First-principles data

At the MACE-MPA-0 (machine-learned potential) level, Pt3Ru5 (#187) (-1% biaxial strain in the (0001) plane) shows a V/N of 14.4 A^3/atom. According to PBE, CuAu-I ordered GaInAs2 (-1.5% biaxial strain in the (001) plane) has a V/N of 26.2 A^3/atom. At the r2SCAN level, InGaTe3 (P63/mmc) shows a V/N of 32.2 A^3/atom. At the PET-OMAD-S (machine-learned potential) level, SnSi2C3 (#156) (-1% biaxial strain in the (0001) plane) shows a V/N of 12.2 A^3/atom. At the SevenNet-0 (machine-learned potential) level, Zn5Co3Ru2 (#187) shows a V/N of 13.4 A^3/atom. At the Stillinger-Weber (force field) level, Zn7HgTe8 (#6) (+3% biaxial strain in the (010) plane) shows a V/N of 29.8 A^3/atom. At the PBE level, wurtzite lithium chloride (at 3 GPa) shows a V/N of 18.9 A^3/atom. Experiment gives LiCl (Fm-3m) at ambient pressure a volume of 17.00 Å³/atom (diffraction). According to MACE-MPA-0 (machine-learned potential), NaBiTi2O6 (sodium bismuth titanate) (#99) has a V/N of 13.6 A^3/atom. According to PBEsol, VHf2C3 (#11) has a V/N of 11.1 A^3/atom. At the GFN1-xTB (tight binding) level, Ga2InP3 (#156) (-1.2% biaxial strain in the (11-20) plane) shows a V/N of 23.1 A^3/atom. At the PET-OMat-S+D3(BJ) (machine-learned potential) level, MgZn3O4 (P3m1) (-3.6% biaxial strain in the (0001) plane) shows a V/N of 11.6 A^3/atom. At the PBE+U level, LiCoGaF6 (P321) shows a V/N of 11.2 A^3/atom.